DFT results

Sc₅P₄S [I4/mmm] (at 3 GPa) was studied in r2SCAN+rVV10, where its atomic volume equals 18 Å3/atom.
Y₃Ni₂Zn₃ [P6̄2m] was studied in MACE-MPA-0 (machine-learned potential), where its atomic volume equals 20 Å3/atom.
Within rVV10, C₃₄H₂₈N₄ [C2/m] is found to have an atomic volume of 10 Å3/atom. In the lab, C34H28N4 (C2/m) shows a volume of 10.25 Å³/atom (296 K, diffraction).
Within PET-MAD-S 1.6 (machine-learned potential), In₂Ga₃P₄Sb [R3m] is found to have an atomic volume of 24 Å3/atom.
Within BLYP, magnesium telluride (MgTe) [F4̄3m] (at 3 GPa) is found to have an atomic volume of 33 Å3/atom. When MgTe (P63mc) at ambient pressure is measured, the volume is 33.00 Å³/atom (diffraction).
Within DFT (PBEsol), La₂CdZnP₂O₂ [P4̄m2] is found to have an atomic volume of 18 Å3/atom.
Within DFT (PBEsol), chalcopyrite silver aluminium selenide [I4̄2d] (-1% biaxial strain in the (001) plane) is found to have an atomic volume of 24 Å3/atom. As measured, unstrained AgAlSe2 (I-42d) has a volume of 23.83 Å³/atom (diffraction).
Within r2SCAN+D3(BJ), GaAlNBi [Pmn2₁] is found to have an atomic volume of 20 Å3/atom.
BaTeCl [C2/m] was studied in SevenNet-l3i5 (machine-learned potential) (remark: doubtful: it relaxed to a cell whose proportions differ from the given one's by over 8%), where its atomic volume equals 37 Å3/atom.
Within DFT (r2SCAN), Ce4PdPtN4 [Cmmm] is found to have an atomic volume of 16 Å3/atom.
Within AM05, TlPbIBr₂ [Cmc2₁] is found to have an atomic volume of 37 Å3/atom.
Within r2SCAN+D3(BJ), LiTlO [Pmmn] is found to have an atomic volume of 16 Å3/atom.